Computed values

According to GGA-PBEsol, a 2D slab of S2Se2SnZr (remark: doubtful) has a WF of 5.94 eV.
At the PET-OMAD-S (machine-learned potential) level, Al2GaN2P [P21] (+2% strain applied along the [100] axis) shows an atomic volume of 13.4 Å³ per atom.
At the GGA-PBEsol level, Co8MoNb2Ta [R3m] (biaxially strained by -1% in the (0001) plane) shows an atomic volume of 11.9 Å³ per atom.
At the GGA-PBE level, hcp Ag [P63/mmc] shows a N(E) within ~0.2 eV of EF of 0.285 states/eV per atom and a Fermi velocity averaged over the Fermi surface of 13.43 10⁵ m/s.
At the r²SCAN level, tetragonal barium titanate (uniaxial [100] strain of +2%, laterally clamped) shows a strain energy Es of 4.487 meV/atom and a σ (uniaxial, tension positive) of 5.360 GPa.
At the GGA-PBEsol level, CaCu5-type LaNi5 [P6/mmm] shows a N(E) within ~0.2 eV of EF of 0.989 states/eV per atom, a degree of spin polarisation around EF of -28.96 % and a maximum atom-resolved spin moment of 0.359 μB.
At the GGA-PBEsol level, sodium cuprate(III) [Cmcm] shows an atomic volume of 13.1 Å³ per atom. When NaCuO2 (C2/m) is measured, the volume is 11.45 Å³/atom (diffraction).
According to r²SCAN, Ga3P2Sb [P3m1] has an atomic volume of 23.1 Å³ per atom.
According to PET-OMat-S (machine-learned potential), Ir3RuSi8 [Cmmm] has a bulk elastic modulus of 183 GPa.
According to r²SCAN, NbSi2Zr [Immm] has an atomic volume of 16.9 Å³ per atom.
At the GGA-PBEsol level, scandium niobate [P-4m2] (external pressure of 5 GPa) shows an atomic volume of 10.1 Å³ per atom.
At the GGA-PBE level, Al6TiW [C2/m] shows a N(E) within ~0.2 eV of EF of 0.243 states/eV per atom.